Computed values

Cr3S4 in R-3, under an applied pressure of 4 GPa / PBEsol+DMFT / theoretical electronic band gap 0.00 eV
CsInSe2 in C2/c / HSE06 / theoretical electronic band gap 2.97 eV [measured: CsInSe2 (phase not stated): band gap 2.81 eV]
Ga5Al2N7 in Imm2, Imm2 ordering, 48% unlike pairs / HSE06 / theoretical electronic band gap 3.60 eV
Ti2Ni3Si4 in P-3m1 / OFR2 / formation enthalpy -0.41 eV/atom
WCu5 in Amm2, -1.5% isotropic strain within the (100) plane / r²SCAN / DOS within ~0.2 eV of E_F 0.507 states/eV per atom / energy relative to the unstrained structure 6.974 meV per atom / average in-plane stress (tensile positive) -5.723 GPa
RuPd2NiSi4 in Pm / PBEsol / formation enthalpy -0.63 eV/atom
SbTeSe4 in C2 / r2SCAN+D3(BJ) / DOS within ~0.4 eV of E_F 0.345 states/eV per atom / ΔE vs. P2/m order -0.363 meV per atom
La2AlSi in Amm2 / r²SCAN / mean atomic volume 27.5 Å³ per atom
Ru2AgCu5 in P3m1 / LAK / mean atomic volume 13.8 Å³ per atom
CuNb2O6 in C2/m / TASK (remark: not the ground state; doubtful) / conduction-band effective mass 2.93 m0
ZnAl2C in R-3m / vdW-DF3-opt2 (remark: doubtful: it includes the strain energy of another functional's geometry) / formation enthalpy 0.07 eV/atom
BiCrCl6 in C2 / LDA / max. atomic spin moment m_s 2.784 Bohr magnetons
Ru2NiAl2 in I4mm / HSE06 / DOS within ~0.2 eV of E_F 0.499 states/eV per atom
GaFe in Pm-3m / r²SCAN (remark: doubtful: it relaxed to a cell whose proportions differ from the given one's by over 8%) / mean atomic volume 12.9 Å³ per atom [measured: GaFe (R-3m): volume 13.33 Å³/atom (diffraction)]
VNiGe in P-6m2, shear strain of +1.5% between the [0001] and [1-100] directions / r²SCAN / DOS within ~0.2 eV of E_F 0.999 states/eV per atom / mean Fermi speed 1.907 10⁵ m/s / energy relative to the unstrained structure 0.695 meV per atom / shear stress σ_s 1.176 GPa
U2Ni2In in P4/mbm, +1.6% isotropic strain within the (001) plane / LDA / net magnetization 0.41 μB per atom
Sc3SnN2 in P63/mmc / WC / DOS within ~0.4 eV of E_F 0.254 states/eV per atom
CuSbN2 in I-42d / PBEsol+D3 / formation enthalpy 0.39 eV/atom
Ta4FeP in P4/mcc / PBEsol (remark: doubtful: two programs disagree under PBEsol) / refractive index at 589 nm 4.410 / optical extinction coefficient at a wavelength of 589 nm 3.259 / optical extinction coefficient at a wavelength of 193 nm 2.574
Pt4Ni4Ga in I4/mmm / r²SCAN / c13 181.4 GPa / c33 314.1 GPa / c44 122.1 GPa / max. atomic spin moment m_s 0.782 Bohr magnetons / ν_VRH 0.322 / polycrystalline longitudinal sound velocity 4.773 km/s
TiPt2Al in P4/mmm, -3% isotropic strain within the (001) plane / vdW-DF3-opt2 (remark: doubtful) / energy relative to the unstrained structure 16.96 meV per atom
Pt4Cd3Al in I4/mmm / HSE12s / DOS within ~0.2 eV of E_F 0.181 states/eV per atom
CrFBr2 in Immm / PBEsol+DMFT / largest long-lived d-shell local moment in the paramagnetic state 3.072 Bohr magnetons / largest instantaneous d-shell magnetic moment 3.217 Bohr magnetons
wurtzite zinc monoxide, shear strain of +1.5% between the [11-20] and [1-100] directions / HSE06 / ⟨d_NN⟩ 1.982 angstrom / minimum distance from O to its nearest neighbors 1.982 angstrom / longest O–neighbour distance in the first coordination sphere 1.992 angstrom